Calculated properties

[r2SCAN meta-GGA] monoclinic GaPd2Ca2 (C2/c, #15): crystallographic density Dx = 5.65 g/cc, energy relative to the most stable decomposition products = -36 meV atom⁻¹, atomisation energy per atom = 3.84 eV atom⁻¹, D(EF) = 0.23 per eV per atom
[r2SCAN meta-GGA] monoclinic nickel tungsten oxide (010) surface, slab: large: r²SCAN adsorption energy of H2O = -0.28 eV, r²SCAN adsorption energy of NH3 = -1.24 eV, ΔEad(H2O) − ΔEad(NH3) from DFT with r²SCAN = 0.96 eV
[r2SCAN+U] triclinic Na12Co4NbO28C4P3 (P1, #1): modulus of rigidity = 23 GPa, elastic modulus = 62 GPa
[HSE06 hybrid DFT] scheelite-type lanthanum orthoarsenate: calculated band gap = 6.30 eV
[r2SCAN+rVV10] monoclinic BiBaBS4 (100) surface (C2/m, #12): E_vac − E_VBM = 5.55 eV
[r2SCAN+U] cubic spinel cobalt ferrite: net spin moment = 1.00 μB/atom; vs experiment: saturation moment per atom = 0.529 μB (spinel)
[r2SCAN+rVV10] monoclinic IrRh3La6 (P2_1/m, #11): bulk modulus K = 60 GPa
[r2SCANh] orthorhombic Nb16SnBa7O48 (Fmm2, #42): ΔEf = -3.03 eV atom⁻¹
[r2SCAN+rVV10] triclinic ZnCu2SiSe2S2 (P1, #1): crystallographic density Dx = 4.78 g/cc, energy relative to the most stable decomposition products = 5 meV atom⁻¹, atomisation energy per atom = 3.87 eV atom⁻¹
[derived from HSE06, and from the study of doping limits (r2SCAN, against HSE06's band edges)] orthorhombic Cu2AgPS4 (Pmn2_1, #31): Fermi energy range ΔEF between the two doping limits = 1.95 eV
[r2SCAN+rVV10] Gd2C (R-3m): maximum on-site magnetic moment = 7.09 Bohr magnetons, μ_0M_s = 2.60 T, magnitude of the spin polarization at the Fermi level = 1 %, FM stabilisation energy against the most favourable competing order = 41 meV per magnetic atom; vs experiment: saturation moment per atom = 5.2 μB (anti-CdCl2-type layered rhombohedral, single crystal, 2 K, vibrating sample magnetometry)
[r2SCAN meta-GGA] Co6Ge2Si (Amm2), (011) surface: work function = 4.62 eV
[r2SCAN meta-GGA] TbTiSi (P4/nmm): mean atomic volume = 20.8 Å3/atom; vs experiment: volume = 20.44 Å³/atom (diffraction)
[RPBE] tetragonal ZnMnGe (001) surface (P4/nmm, #129): adsorption energy of atomic oxygen at the GGA-RPBE level = 0.795 eV
[PBE0] monoclinic CoCuAg2O4 (P2/m, #10): maximum on-site magnetic moment = 1.08 Bohr magnetons, μ_0M_s = 0.26 T
[r2SCAN+rVV10] ScPd2Au (Pmmn), (001) surface: work function = 4.79 eV